crystal, space group, experiment, functional, result
Sm2MnTiO6, P21/c, volume = 12.14 Å³/atom (diffraction), HSE06, volume 12.1 Å³ per atom
HfIrSb, P-62m, -, HSE06, calculated band gap 0.00 eV
LiCoMnO4, Imma, -, PBE, formation energy -1.64 eV per atom
K2Ag4O3, Imma, -, r2SCAN, calculated band gap 1.40 eV
epsilon-triiron nitride, -, saturation moment per atom = 1.5 μB (spontaneous magnetisation), r2SCAN, magnetic moment 1.82 μB per atom
Bi2Cu7S7, Cm, -, r2SCAN, formation energy -0.26 eV per atom
V3Re3FeSi, R3m, -, r2SCAN, shear modulus 141 GPa; Young's modulus 358 GPa
LiMnSnS4, Imma, -, PBE, largest atomic moment 2.12 μB; magnetisation 0.17 T; size of the spin polarisation at Fermi level 81 %; lead of parallel spins over the best other order 49 meV per magnetic atom